First-principles data

trigonal C2 Sr1 (space group P3121, trigonal) / r2SCAN / bulk modulus K: 47 GPa
hexagonal Dy1 Ga1 Mn1 (space group P-62m, hexagonal) / r2SCAN / cell volume per atom: 20.4 Å³ per atom
tetragonal Lu2 O8 S1 Si1 (space group I-4m2, tetragonal) / r2SCAN / cell volume per atom: 11.7 Å³ per atom
orthorhombic In1 Te1 (space group Cmcm, orthorhombic) / r2SCAN+rVV10 / formation energy per atom: -0.33 eV atom⁻¹; vs measured: In1 Te1 (I4/mcm): formation enthalpy = -71.2 kJ/mol, or -0.369 eV/atom (298.15 K, direct synthesis in a calorimetric bomb)